Simulation summary

The (001) surface plane of magnesium sulfide (MgS) in P4mm was studied in DFT (r2SCAN) (remark: may be polar), where its surface formation energy equals 0.62 J/m2. Sc3Al in P63/mmc was studied in DFT (PBEsol), where its mean atomic volume equals 21.0 Å3/atom. Experiment gives GaAlO3 (alloy, R-3c) a band gap of 6.45 eV (film, XPS energy-loss onset). Within hybrid DFT (HSE06), GaAlO3 in P21/c is found to have a calculated electronic band gap of 5.92 eV. Nb₃Cu₂Bi₂ in P4/mmm was studied in DFT (r2SCAN), where its crystal density equals 9.24 g/cm3, its cohesive energy per atom equals 4.45 eV atom⁻¹ and its electronic DOS g(EF) equals 0.496 per eV per atom. Within DFT (r2SCAN), Ti₂₁W₂O₄₈ in Pmm2 is found to have a total magnetic moment per atom of 0.00 μB per atom. Within r²SCAN+rVV10, CsTi9N12 in C2/m is found to have a mean atomic volume of 13.1 Å3/atom. Within DFT (r2SCAN), W₉FeAl in Cmmm (element: Al) is found to have a surface energy γ of the lowest-energy face in its most stable termination of 1.77 J/m2, a work function of the most stable termination of the lowest-energy surface of 4.62 eV and a top-view Al coverage of the most stable facet of 63 %. NaYZr₂N₄ in R3̄m was studied in DFT (PBEsol), where its mean atomic volume equals 13.1 Å3/atom. Within DFT (r2SCAN), MnCoP in Pnma is found to have a bulk modulus of 172 GPa. Mn₂AlSi₂ in C2/m was studied in DFT (r2SCAN), where its total magnetic moment per atom equals 0.00 μB per atom. The (001) surface of CoSnIrTe2S in P21 was studied in DFT (r2SCAN) (remark: on (001), next to Ir), where its r2SCAN CH₄(g) dissociative chemisorption barrier equals 0.27 eV, its activation barrier Ea for CH₄(ads) dissociation calculated with the r2SCAN functional equals 0.41 eV, its DFT-r2SCAN transition-state energy for bond cleavage in CH₄ equals 0.27 eV and its dissociative chemisorption energy of CH₄ with fragments on neighbouring sites at the r²SCAN level equals -0.01 eV. Within DFT (r2SCAN), NaSc₄As₂Te₃ in P6₃/mmc is found to have a surface energy γ of the lowest-energy face in its most stable termination of 0.51 J/m2 and a work function of the most stable termination of the lowest-energy surface of 1.61 eV.